formula, space group, system, theory, remark, calculated bandgap energy [eV], expt.
monoclinic ScCsS2, "C2/c, monoclinic", -, GGA-PBEsol, -, 2.39, -
cubic AuK, "Fm-3m, cubic", -, RS-DDH, -, 3.27, -
orthorhombic ordered Cd0.5Zn0.5Se0.5Te0.5, "I212121, orthorhombic", at 4 GPa, PBEsol+D3(BJ), -, 0.71, -
In3GaSe3S, Cm, +0.5% uniaxial strain along [001], HISS, -, 1.68, -
hexagonal AuAgNa2Te2, "P-6m2, hexagonal", -, r2SCAN+SOC, doubtful: so small a gap may close between the k-points, 0.05, -
AgHg2GaTe4, I-42m, +2.4% biaxial strain in the (001) plane, HSE, -, 0.45, -
tetragonal TaCeSbO, "P4/nmm, tetragonal", -, PBEsol+U, -, 0.00, -
Cd2SeTe, P3m1, -, TPSSh, -, 0.97, -
CuGaSe2, P42/m, -, HSE, -, 2.89, CuGaSe2 (I-42d): band gap = 1.7 eV (experimental value quoted from Samanta)
tetragonal GaAl2CuLa, "I4mm, tetragonal", -1.5% biaxial strain in the (001) plane, GGA-PBEsol, -, 0.00, -
monoclinic HfO2, P21/c, "+2% biaxial strain in the (010) plane, other dimensions held", DD-PBE0, -, 6.04, "unstrained HfO2 (monoclinic, P21/c): band gap = 5.31 eV (powder, 300 K, diffuse reflectance)"
monoclinic AuAgNa2F4, "Pm, monoclinic", -, optB86b-vdW, -, 0.00, -
orthorhombic InAl2Y6Zn3, "Immm, orthorhombic", -, HSE12s, -, 0.00, -
triclinic BaB2SiTe6, "P1, triclinic", -, GLLB-SC, -, 2.37, -
tetragonal B2NP, "P-4m2, tetragonal", -, HSEsol, -, 2.02, -
monoclinic KSbS2, "C2/c, monoclinic", "+1.5% uniaxial strain along [010], other dimensions held", MVS, -, 2.16, "unstrained KSbS2 (C2/c): band gap = 1.67 eV (polycrystal, 300 K, database entry flagged as not calculated)"
cubic IrSnNb6, "Pm-3, cubic", -, GGA-PBEsol, -, 0.00, -
tetragonal Pt2MnHf, "I4/mmm, tetragonal", -, GGA-PBEsol, -, 0.00, -
trigonal Ge6SSe4Te, "P3m1, trigonal", -, TPSSh, doubtful, 0.52, -
Na2MnSnS4, I-4, -, HSE12, -, 3.17, "NaSn0.5Mn0.5S2 (alloy, trigonal, R-3m): band gap = 0.7 eV"
trigonal ordered BeCd0.25Zn0.75Se2, "P3m1, trigonal", -, rSCAN, -, 2.06, -
rhombohedral Sn7Se5Te2, "R-3m, rhombohedral", +6.75% shear strain between [11-20] and [0001], HISS, -, 0.00, -
chalcopyrite MgSiAs2, -, +1.8% shear strain between [001] and [100], HSE, -, 1.79, unstrained MgSiAs2 (I-42d): optical gap = 1.83 eV (at an unstated temperature)
orthorhombic InPt2Zn, "Pmm2, orthorhombic", -0.5% biaxial strain in the (010) plane, GGA-PBEsol, -, 0.00, -
CrTiSi3C5, P3m1, -, r2SCAN+SOC, -, 0.34, -
tetragonal Al2In, "I4/mmm, tetragonal", -, GGA-PBEsol, -, 0.00, -
cubic PdSrF6, "Fm-3m, cubic", "+3% biaxial strain in the (001) plane, other dimensions held", HSEsol, -, 4.54, -
tetragonal InCsS2, "I-4m2, tetragonal", -, DD-r2SCANH, -, 3.45, -
tetragonal Sn2ZnY, "P4/nmm, tetragonal", -, HSE, -, 0.00, -
rhombohedral BiLu2SbO6, "R3, rhombohedral", +0.5% biaxial strain in the (0001) plane, HSE, -, 4.03, -
rhombohedral GaBP2, "R3m, rhombohedral", "+3% biaxial strain in the (0001) plane, other dimensions held", evGW@r2SCAN, -, 1.64, -
Pd4Au, Immm, +0.5% biaxial strain in the (010) plane, r²SCAN, -, 0.00, -